Calculated properties

## Ga2TeSe (space group P3m1)
PET-OMat-S+D3(BJ) (machine-learned potential) results
atomic volume: 27 Å³/atom

## Lu4IrCuZn2 (space group R-3m)
SevenNet-l3i5 (machine-learned potential) results
atomic volume: 20 Å³/atom

## GdFeO3-type barium zirconium trisulfide
GGA-PBE results
atomic volume: 25 Å³/atom

## FeSbS (space group P21/c)
GGA-PBEsol results
atomic volume: 16 Å³/atom
observed: volume 16.63 Å³/atom (diffraction)

## ordered SnSe0.5Te0.5 (space group P21/m)
rev-vdW-DF2 results
atomic volume: 30 Å³/atom

## rock-salt lead monoselenide
GGA-PBE results
atomic volume: 30 Å³/atom
observed: volume 28.71 Å³/atom (diffraction)

## L12 AuAg3
GGA-PBEsol results
atomic volume: 17 Å³/atom

## orthorhombic palladium disulfide (space group Pbca)
r²SCAN+rVV10 results
atomic volume: 19 Å³/atom
observed: volume 18.99 Å³/atom (diffraction)

## Ti2CTeSe (space group Cmcm)
optB88-vdW results
atomic volume: 22 Å³/atom

## TiSnO4 (space group I-4m2)
MACE-MPA-0 (machine-learned potential) results
atomic volume: 13 Å³/atom

## D019 Ti3Sn
GGA-PBEsol results
atomic volume: 17 Å³/atom

## CuAgO (space group Cmme)
GGA-PBEsol results
remark: doubtful: it relaxed to a cell whose proportions differ from the given one's by over 8%
atomic volume: 15 Å³/atom

## gold
GGA-PBEsol results
atomic volume: 17 Å³/atom
observed: volume 16.96 Å³/atom (diffraction)

## ordered Sc0.6In0.2Ga0.2N (space group R3m)
LDA results
atomic volume: 11 Å³/atom

## NaNbO3 (space group R3c)
GGA-PBEsol results
atomic volume: 12 Å³/atom
observed: volume 11.93 Å³/atom (84 K, diffraction)

## Mo3TlTe3 (space group P63/m)
GGA-PBE results
atomic volume: 27 Å³/atom
observed: volume 25.20 Å³/atom (diffraction)

## CaPbB4C4 (space group I422)
optB88-vdW results
atomic volume: 12 Å³/atom

## SnGeO4 (space group Cmmm)
GGA-PBEsol results
atomic volume: 11 Å³/atom

## Ti3Pd5 (space group P4/mmm)
GGA-PBE results
atomic volume: 16 Å³/atom

## Al5InP3As3 (space group Cm)
r²SCAN results
atomic volume: 22 Å³/atom

## Pb3Sn2S5 (space group C2/m)
PET-OMat-S (machine-learned potential) results
atomic volume: 26 Å³/atom

## AlIn2Ga3As6 (space group P31m)
GGA-PBEsol results
atomic volume: 25 Å³/atom

## CaCoNiP2 (space group I-4m2)
GGA-PBEsol results
atomic volume: 14 Å³/atom

## Ta2NbVO10 (space group Pm)
PET-OMat-S (machine-learned potential) results
atomic volume: 14 Å³/atom